Q: What does PBE+D3 give for In₂GaAlN₄ (indium gallium aluminum nitride) (Pm) (remark: doubtful: it includes the strain energy of another functional's geometry)?
A: The E_f is -0.56 eV/atom.

Task: estimate the r2SCAN result for HfSi₇C₈ (Pm).
Answer: E_f -0.26 eV/atom

Task: estimate the PBE result for Ni2In-type calcium hydride (P6₃/mmc).
Answer: E_f -0.50 eV/atom
Experiment gives CaH2 (Pnma) a formation enthalpy of -181 kJ/mol.

Task: estimate the PBE result for Be15V6Mn8 (Fm-3m).
Answer: E_f -0.06 eV/atom

Q: What does PET-OMat-S (machine-learned potential) give for Pd3Sb (I-4)?
A: The E_f is -0.37 eV/atom.

Task: estimate the PBE+D3(BJ) result for In₂SbAs (P1) (remark: doubtful: it includes the strain energy of another functional's geometry).
Answer: E_f -0.11 eV/atom

Q: What does r2SCAN give for WS3 (P6/mmm) (remark: doubtful: it includes the strain energy of another functional's geometry)?
A: The E_f is -0.09 eV/atom.

Task: estimate the PBEsol result for SrZnF₄ (strontium zinc fluoride) (P4/mmm).
Answer: E_f -2.96 eV/atom

Q: What does r2SCAN give for manganese ditelluride (Pa3̄) (remark: doubtful: it includes the strain energy of another functional's geometry)?
A: The E_f is -0.29 eV/atom.
Experimentally, it has a formation enthalpy of -0.4339 eV/atom.

Task: estimate the PBE+D3(BJ) result for Sn5ZnO6 (P4mm).
Answer: E_f -1.29 eV/atom

Task: estimate the r2SCAN result for LiAuCl₂ (lithium gold chloride) (R3̄m).
Answer: E_f -0.94 eV/atom

Q: What does SevenNet-l3i5 (machine-learned potential) give for BiYO₂Te (I4mm)?
A: The E_f is -1.92 eV/atom.

Q: What does PBE give for PdAu (R-3m) (remark: doubtful: it includes the strain energy of another functional's geometry)?
A: The E_f is -0.02 eV/atom.

Task: estimate the PBE+D3(BJ) result for Cs2Ag2Br3Cl3 (Fmm2).
Answer: E_f -1.18 eV/atom

Q: What does LDA give for TaWSe4 (P-6m2) (remark: doubtful: it includes the strain energy of another functional's geometry)?
A: The E_f is -0.69 eV/atom.

Task: estimate the r2SCAN result for TaNbC₂ (tantalum niobium carbide) (P6̄m2) (remark: doubtful: it includes the strain energy of another functional's geometry).
Answer: E_f -0.27 eV/atom